With r²SCAN+U, we obtain for TiVO4 (titanium vanadium oxide) [P2/c] a computed band gap of 0.36 eV. Calculations on Tutton salt Rb2Zn(SO4)2·6H2O with r²SCAN+U+rVV10 yield a net magnetic moment μ of 0.00 μ_B/atom. With r²SCAN, we obtain for Ti4AgC3 [P63/mmc] an average volume per atom of 12.2 Å3/atom. With r²SCAN, we obtain for a (110)-oriented surface of Li-Rh-Al compound Li3RhAl4 [Im-3m] a surface energy of 0.91 J/m2. With r²SCAN+U, we obtain for La2Mo3O12 (lanthanum molybdenum oxide) [C2/c] a computed band gap of 4.07 eV. Experimentally, it has a band gap of 3.6 eV (crystalline La2Mo3O12 with isolated MoO4 tetrahedra, powder, diffuse reflectance). Calculations on Ta2SbO6F [Imma] with r²SCAN yield a volumetric mass density of 7.03 g/cm³, a formation energy ΔEcp relative to the most competing phases of 166 meV/atom and a cohesive energy per atom of 6.20 eV atom⁻¹. With r²SCAN+rVV10, we obtain for Cu2CdGeTeSe3 [Cm] a shear elastic modulus of 24 GPa and an elastic modulus of 63 GPa. With r²SCAN+U, we obtain for the (2-1-12) surface of SrMn2F6 [P-31m] a surface energy of 0.52 J/m2. Calculations on the beta-B2O3(310) surface with r²SCAN yield a surface energy of 0.82 J/m2. Experimentally, B2O3 (phase not stated) has a mean surface energy of 0.096 J/m² (solid). Calculations on AlAsO3 [R-3] with diffusion Monte Carlo on cohesion (with LDA's fixed nodes, against r²SCAN) yield a cohesive energy correction ΔE_coh from diffusion quantum Monte Carlo of 0.01 eV atom⁻¹. With r²SCAN, we obtain for the (100) surface of La8Ge5Se [I-4] a surface energy of 0.89 J/m2. Calculations on a (0001)-oriented surface of Cs2ZrF6 (cesium zirconium fluoride) [P-3m1] with r²SCAN yield an ionization energy of 8.26 eV.